Calculated properties

According to GAM, Li3NbO4 (trilithium niobate) (I-42m, tetragonal) has a V/N of 12 Å³ per atom. In experiments on Li3NbO4 (C2/m), the volume is 9.48 Å³/atom (300 K, diffraction). According to r2SCAN, Cs2Rb2NaLi3S4 (Fmm2, orthorhombic) has a density ρ of 3.233 g/cm3, a mean nearest-neighbour distance of 2.849 Å, a lattice constant a of 9.055 Å, a b of 9.087 Å, a lattice parameter c of 15.20 Å and a mean radius of the first coordination shell around the lithium site of 2.891 Å. At the HSE06 level, HfZrTi2N4 (Pmmm, orthorhombic) shows a DOS near E_F (about ±0.2 eV) of 0.325 states/eV per atom. At the optB88-vdW level, BaCa2LaNi (P4/mmm, tetragonal) shows a DOS near E_F (about ±0.2 eV) of 0.964 states/eV per atom. According to LDA, LaPbO2Br (I4mm, tetragonal) (remark: doubtful: it includes the strain energy of another functional's geometry) has an enthalpy of formation of -2.6 eV atom⁻¹. According to PBEsol, Na2CdZn3AlGaO8 (P1, triclinic) (remark: doubtful) has a harmonic mean of the directional hole effective masses of 0.960 mₑ. According to LDA, BeO (beryllium monoxide) (P4_2/mnm, tetragonal) ([001] axis strained uniaxially by -0.5%) has a calculated bandgap of 7.2 eV. Measurements on unstrained BeO (P63mc) find a band gap of 10.5 eV (300 K, average over anisotropy). At the PET-OMat-S (machine-learned potential) level, MgPtPd2 (P4/mmm, tetragonal) (-1% biaxial strain parallel to (001)) shows a lowest optical-branch frequency at the BZ center (negative for an imaginary mode) of 119.2 cm⁻¹.